In experiments on Ag2CdSiS4 (Pmn21), the band gap is 2.56 eV (powder, diffuse reflectance). HSE06 hybrid DFT gives Ag2CdSiS4 (space group Pc) a calculated least direct gap of 2.64 eV and a calculated band gap with spin-orbit coupling of 2.56 eV.
r2SCANh predicts that Cd2Hg2MgTe5 (space group I-4m2) has a calculated least direct gap of 1.09 eV, a density of 6.14 g/cm³ and an energy above competing phases of 3 meV/atom.
HSE06 hybrid DFT gives UCaBa2O6 (space group P21/c) a calculated least direct gap of 4.15 eV.
HSE06 hybrid DFT predicts that Ge4Se9 (space group Pca21) has a calculated least direct gap of 2.28 eV.
HSE06 hybrid DFT gives Ba3Si6O12N2 (space group P-3) a calculated least direct gap of 6.61 eV.
HSE06 hybrid DFT gives NbAlO4 (space group P-421m) a calculated least direct gap of 3.72 eV.
HSE06 hybrid DFT predicts that In5TlS7 (space group P21/m) has a calculated least direct gap of 1.34 eV and a calculated band gap with spin-orbit coupling of 1.32 eV.
HSE06 hybrid DFT gives alphaII-VO5P a calculated least direct gap of 3.72 eV.
HSE06 hybrid DFT gives BeGeP2 (space group I-42d) a calculated least direct gap of 1.90 eV.
HSE06 hybrid DFT predicts that PtLa2CaO6 (space group P21/c) has a calculated least direct gap of 4.12 eV.
HSE06 hybrid DFT gives SnCaF6 (space group Fm-3m) a calculated least direct gap of 8.13 eV and a calculated band gap with spin-orbit coupling of 8.12 eV.
Experimentally, OsSbS (P21/c) has a band gap of 1.2 eV (powder, 300 K, handbook value). HSE06 hybrid DFT predicts that OsSbS (space group P21/c) has a calculated least direct gap of 2.04 eV.